DFT results

## Mg2Si (Fm-3m), -2% biaxial strain in the (111) plane
SevenNet-0 (machine-learned potential) results
strain energy per atom: 5.337 meV per atom
mean in-plane stress (negative in compression): -2.049 GPa

## Ga2NAs (R3m, no. 160), pressure: 12 GPa
DFT-PBEsol results
density of states within about 0.2 eV of the Fermi energy: 0.154 states/eV per atom
Fermi velocity averaged over the Fermi surface: 4.555 10⁵ m/s
ħω_p,c: 2.196 eV
direction-averaged ρλ: 32.73 10⁻¹⁶ Ω m²
ρλ perpendicular to the c-axis: 27.64 10⁻¹⁶ Ω m²
ρλ figure of merit for c-axis transport: 51.76 10⁻¹⁶ Ω m²

## PbCd5S6 (R3), on the lattice of PbCd5Se6
AM05 results
calculated bandgap: 0.89 eV

## Cd3ZnS2Te2 (Pmm2, no. 25)
PET-MAD-S 1.6 (machine-learned potential) results
wavenumber of the lowest-lying optical phonon at the Brillouin zone centre (negative if imaginary): 30.67 1/cm

## BaAlIn3 (I4mm, no. 107)
DFT-PBEsol results
wavenumber of the lowest-lying optical phonon at the Brillouin zone centre (negative if imaginary): 39.26 1/cm
phonon-limited basal-plane resistivity at 300 K: 17.07 uOhm cm
c-axis electron-phonon resistivity at 300 K: 45.32 uOhm cm
electron-phonon interaction constant lambda: 0.248
conduction-electron mean free path at 300 K: 14.13 nm

## SrCa3S4 (Cmmm, no. 65)
MACE-MPA-0 (machine-learned potential) results
ΔEf: -2.15 eV/atom

## L21 MnFe2Si, +1.5% strain applied along the [001] axis
MS0 results
density of states within about 0.2 eV of the Fermi energy: 0.358 states/eV per atom
Fermi velocity averaged over the Fermi surface: 2.153 10⁵ m/s
spin polarization ratio near the Fermi energy: 99.99 %
maximum site-projected spin moment: 2.449 μB
strain energy per atom: -22.96 meV per atom
tension-positive uniaxial stress: -7.516 GPa

## TlHBr (Immm, no. 71)
DFT-PBEsol results
remark: doubtful
unit cell dimension c: 17.64 Å

## SrLa2PbO6 (R-3, no. 148)
PBEsol0 results
calculated minimum direct band gap: 5.116 eV

## NbIr3 (P63/mmc, no. 194), in the WIr3 lattice
DFT-r2SCAN results
wavenumber of the lowest-lying optical phonon at the Brillouin zone centre (negative if imaginary): 118.6 1/cm

## CsPbI3 (R-3c)
PBEsol+D3(BJ) results
average volume per atom: 44.6 Å3/atom
lab value: CsPbI3 (Pnma): volume = 44.51 Å³/atom (295 K, diffraction)

## Pt4Si3Ge (Pm, no. 6)
DFT-HSE06 results
average volume per atom: 15.3 Å3/atom

## MgCu6In (P-6m2)
DFT-PBEsol results
remark: without LO-TO splitting
highest-frequency Γ mode without LO–TO splitting: 295 1/cm

## SrPdF6 (Fm-3m, no. 225), +2% biaxial strain parallel to (001)
DFT (LDA) results
strain energy per atom: 6.209 meV per atom
mean in-plane stress (negative in compression): 2.864 GPa

## Cs3RbTe2 (P-4m2, no. 115)
DFT-r2SCAN results
static dielectric constant κ: 5.9

## TiNi2 (Fd-3m, no. 227)
DFT-HSE06 results
average volume per atom: 12.2 Å3/atom

## InLaPt2Al2 (P-3m1, no. 164)
DFT-r2SCAN results
density of states within about 0.2 eV of the Fermi energy: 0.468 states/eV per atom

## Cd2SiTe4 (I-42m)
DFT-PBEsol results
wavenumber of the lowest-lying optical phonon at the Brillouin zone centre (negative if imaginary): 43.07 1/cm
mean high-frequency relative permittivity: 8.785
n∞ (orientational average): 2.964
ne − no: -0.021

## Zn5Al2S8 (I-4m2)
DFT-PBEsol results
incompressibility: 64 GPa

## CuHg2InTe4 (Cm, no. 8)
vdW-DF3-opt1 results
average volume per atom: 32.5 Å3/atom

## Pd2Ni (I4/mmm), +3% uniaxial strain along [001]
PBEsol+DMFT results
calculated bandgap: 0.00 eV

## HfZrTaNbGe2 (C2/c, no. 15)
SevenNet-l3i5 (machine-learned potential) results
average volume per atom: 18.5 Å3/atom

## Mo2Ru4CuAl (R-3m)
DFT-PBEsol results
incompressibility: 275 GPa

## CaBi2SnO6 (R3, no. 146)
HSE12 results
incompressibility: 58 GPa